{"formula": "magnesium platinum silicide (Mg₂PtSi)", "sg": "P6₃/mmc", "xc": "LDA", "average DOS within approximately ±0.4 eV of the Fermi level [states/eV per atom]": 0.232}
{"formula": "NbW2MoS8", "sg": "Cm", "case": "P substituting for S (site 6 of 8), 12.5% P", "xc": "r2SCAN+D3(BJ)", "average DOS within approximately ±0.4 eV of the Fermi level [states/eV per atom]": 0.379}
{"formula": "Ti2ZrCN2", "sg": "I4mm", "case": "(110) surface, 8.7 Å film", "xc": "vdW-DF-cx", "average DOS within approximately ±0.2 eV of the Fermi level [states/eV per atom]": 0.276}
{"formula": "CaGe₂O₅", "sg": "P-1", "case": "neutral O vacancy defect (site 2 of 5), 32-atom cell", "xc": "PBE", "calculated largest gap near E_F [eV]": 2.017, "calculated energy separation between the highest filled and lowest empty states [eV]": 2.017}
{"formula": "intermetallic Mn₂CoNi", "sg": "P4/mmm", "case": "(110) face, 4.0 Å film", "xc": "PBEsol", "E_vac − E_F [eV]": 4.7}
{"formula": "NbW2SiGe5", "sg": "Cm", "xc": "PBE", "remark": "doubtful: it includes the strain energy of another functional's geometry", "heat of formation [eV atom⁻¹]": 0.0}
{"formula": "intermetallic NiCu₆", "sg": "C2/m", "case": "(100) face, 8.4 Å film", "xc": "PBE", "E_vac − E_F [eV]": 4.5}
{"formula": "YScInN3", "sg": "I4mm", "case": "neutral Sc vacancy, 30-atom cell", "xc": "r2SCAN", "remark": "doubtful: the moment doesn't fit the electron count, so bands are partly filled on this k-mesh", "cell spin magnetic moment [Bohr magnetons]": 2.556, "highest spin moment of any atom [Bohr magnetons]": 0.320}
{"formula": "zinc-blende Si₀.₅Ge₀.₅", "case": "(110) face, 6.0 Å film, hydrogen-capped", "xc": "HSE06", "EA [eV]": 2.9}
{"formula": "Bi₂Te₂Se", "sg": "R3m", "case": "two-dimensional (2D) nanosheet, 2 layers", "xc": "HSE06@PBE", "calculated bandgap energy [eV]": 0.9, "experiment": "bulk Bi2Te2Se (kawazulite, rhombohedral tetradymite-type, R-3m): band gap 0.3 eV (single crystal, 295 K, infrared reflectance with Kramers-Kronig analysis)"}
{"formula": "In3Al2GaN6", "sg": "Cm", "xc": "r2SCAN", "heat of formation [eV atom⁻¹]": -0.6}
{"formula": "indium gallium aluminum phosphide (InGa₂Al₃P₆)", "sg": "P31m", "case": "neutral Al vacancy defect, 36-atom cell, from the pure elements", "xc": "PBE", "E_form [eV]": 4.9}
{"formula": "TiSSe", "sg": "P3m1", "case": "two-dimensional (2D) nanosheet, 4 layers", "xc": "PBE+D3(BJ)", "mean NN distance [angstrom]": 2.452, "out-of-plane distance between the outermost atoms [angstrom]": 20.32, "avg. interlayer spacing [angstrom]": 5.772}
{"formula": "intermetallic NiCuAl₂", "sg": "Cm", "case": "Fe substituting for Cu, 11.1% Fe", "xc": "PBE", "lattice parameter a [angstrom]": 8.880, "b-axis lattice constant [angstrom]": 2.919, "unit-cell edge length c [angstrom]": 4.160, "mean distance between the dopant and its 13 nearest neighbours [angstrom]": 2.659, "ΔV_atom/V_atom [%]": -0.430}
{"formula": "ordered ZrGe₀.₅Si₀.₅O₄", "sg": "I-4", "case": "neutral Zr vacancy defect (site 1 of 2), 24-atom cell, from the pure elements", "xc": "PBE", "E_form [eV]": 16.5}
{"formula": "B₂NP", "sg": "P3m1", "case": "neutral P vacancy defect, 36-atom cell", "xc": "r2SCAN", "cell spin magnetic moment [Bohr magnetons]": 0.999}
{"formula": "TaWMo2S8", "sg": "P-6m2", "case": "neutral S vacancy (site 4 of 4), 36-atom cell", "xc": "LDA", "remark": "doubtful", "average DOS within approximately ±0.4 eV of the Fermi level [states/eV per atom]": 0.214}
{"formula": "AlN", "sg": "Fm-3m", "case": "(001) surface, 22.2 Å film", "xc": "PBE", "valence band maximum below the vacuum level [eV]": 4.7, "experiment": "AlN (P63mc): ionisation energy 9.5 eV (air-exposed epitaxial film, unchanged after sputter and anneal, synchrotron ARUPS)"}
{"formula": "ordered Ta₀.₅Nb₀.₅", "sg": "Pm-3m", "xc": "PBE", "volume [Å3/atom]": 18}
{"formula": "sphalerite-type CdSe", "case": "(110) face, 12.9 Å film", "xc": "SevenNet-l3i5 (machine-learned potential)", "specific surface energy [J/m²]": 0.3}
{"formula": "alpha-PbO2-type GeO₂", "sg": "Pbcn", "case": "(100) face, 8.7 Å film", "xc": "HSE06@PBE", "calculated bandgap energy [eV]": 3.4, "experiment": "bulk GeO2 (rutile, P42/mnm): band gap 4.68 eV (10 K, optical absorption)"}
{"formula": "Pt3PO4F3", "sg": "R3", "case": "N substituting for O (4-fold site), 12.5% N", "xc": "HSE06", "calculated largest gap near E_F [eV]": 2.014, "calculated energy separation between the highest filled and lowest empty states [eV]": 0.000, "cell spin magnetic moment [Bohr magnetons]": 1, "highest spin moment of any atom [Bohr magnetons]": 0.203}
{"formula": "ZrSSe", "sg": "P6₃mc", "case": "two-dimensional (2D) nanosheet, 1 layer", "xc": "PBE", "remark": "doubtful: it includes the strain energy of another functional's geometry", "heat of formation [eV atom⁻¹]": -1.3}
{"formula": "Si₂GeO₆", "sg": "C222", "xc": "PBEsol", "lattice parameter a [angstrom]": 5.143, "b-axis lattice constant [angstrom]": 9.047, "unit-cell edge length c [angstrom]": 5.670, "ρ_calc [g/cc]": 2.830, "mean NN distance [angstrom]": 1.630, "mean Si–neighbor distance (4 nearest neighbors) [angstrom]": 1.618}
{"formula": "titanium tin oxide (TiSnO₄)", "sg": "I-4m2", "xc": "SevenNet-0 (machine-learned potential)", "heat of formation [eV atom⁻¹]": -2.3}
{"formula": "ordered Sn₀.₃₇₅Si₀.₆₂₅", "sg": "P-43m", "xc": "GFN1-xTB (tight binding)", "Hill shear modulus [GPa]": 25.78, "E_VRH [GPa]": 69.17, "highest Gamma-point phonon wavenumber of the calculated cell [1/cm]": 436.6, "alloy formation energy referenced to the Fd-3m phases of silicon and tin [meV atom⁻¹]": 144.6}
{"formula": "Fe₂PCl", "sg": "P4mm", "case": "two-dimensional (2D) nanosheet, 3 layers", "xc": "r2SCAN+rVV10", "remark": "doubtful", "calculated bandgap energy [eV]": 0.0}
{"formula": "β-Si₃N₄", "case": "(0001) face, 4.4 Å film", "xc": "PBE0@PBE", "EA [eV]": 3.7, "experiment": "Si3N4 (amorphous): electron affinity 2 eV"}
{"formula": "intermetallic Au₂Cu₅", "sg": "C2/m", "xc": "EAM (force field)", "remark": "doubtful: it relaxed to a cell whose proportions differ from the given one's by over 8%", "bulk modulus B_0 [GPa]": 196}
{"formula": "Hf2ZrTi4N7", "sg": "I4mm", "xc": "PBEsol", "average DOS within approximately ±0.4 eV of the Fermi level [states/eV per atom]": 0.381}
{"formula": "monoclinic HfO₂", "sg": "P2₁/c", "case": "(001) face, 10.3 Å film", "xc": "SevenNet-0 (machine-learned potential)", "specific surface energy [J/m²]": 1.4}
{"formula": "ilmenite-type CoTiO₃", "case": "(0001) face, 18.4 Å film", "xc": "rigid-ion Morse (force field)", "specific surface energy [J/m²]": 1.0}